Pd₄S in No. 114 | DFT (PBE) | atomic volume: 15.2 Å^3/atom
CaO₆ScSrV in No. 82 | CHGNet 0.3.0 (machine-learned potential) (remark: doubtful: the cell and its end members may not have kept one structure) | ΔH_mix relative to Sr₂ScVO₆ (I4/m) and Ca₂ScVO₆ (I4/m): 3.353 meV/atom
La2FeAlO6 in R-3 | PBEsol+U | maximum local spin moment: 4.196 Bohr magnetons
cubic BSb(110) slab, 3.7 Å film | r2SCAN meta-GGA | ionization potential: 5.03 eV
Zr2N2ClBr in R3m, sheet, 3 layers | DFT-LDA | cleavage energy Ecl: 0.16 J m-2
rutile (O₂Ti), (101) surface, 10.0 Å film | HSE06 hybrid DFT | ionization potential: 7.75 eV [lab value: O2Ti (P42/mnm): ionisation energy 8.2 eV ((110) face)]
tetragonal C₂La(001) slab, 16.3 Å film | r2SCAN meta-GGA | average DOS within approximately ±0.2 eV of the Fermi level: 0.370 states/eV per atom
LiNbO3-type O₃SnZn, Au-for-Zn substitution, 1 in 8 | PBEsol+U+D3 | total spin moment ms of the cell: 1.074 Bohr magnetons | maximum local spin moment: 0.497 Bohr magnetons
Cl₃Y in No. 12, ultrathin sheet, 2 layers | PBE+D3(BJ) | ionization potential: 8.27 eV
BiFe₂SbTa₂ in No. 115 | DFT (PBEsol) | harmonic average of the effective mass of holes over crystal directions: 0.905 m_0 | ΔH_mix relative to TaFeSb (F4̄3m) and TaFeBi (F4̄3m): 4.936 meV/atom
CCo₂(001) slab in No. 58, 7.1 Å film | RPBE | average DOS within approximately ±0.2 eV of the Fermi level: 1.408 states/eV per atom
SiC in R-3m, (11-20) surface, 4.6 Å film | DFT (PBE) | specific surface energy: 2.24 J m-2 [lab value: SiC (phase not stated): mean surface energy 2.8 J/m² (ceramic)]
AgAl₂Cu in No. 160 | DFT (PBE) | atomic volume: 15.6 Å^3/atom
Ba₂NbO₆Ti in No. 123, neutral Ti interstitial, 30-atom cell, from the pure elements | vdW-DF2 (remark: doubtful: it includes the strain energy of another functional's geometry) | formation energy: 6.20 eV
LiAg3Cl4 in C2/m | DFT (PBE) | formation enthalpy: -0.78 eV atom⁻¹
S₃Sb₂ in No. 12, ultrathin sheet, 2 layers | r2SCAN+D3(BJ) | ionization potential: 6.04 eV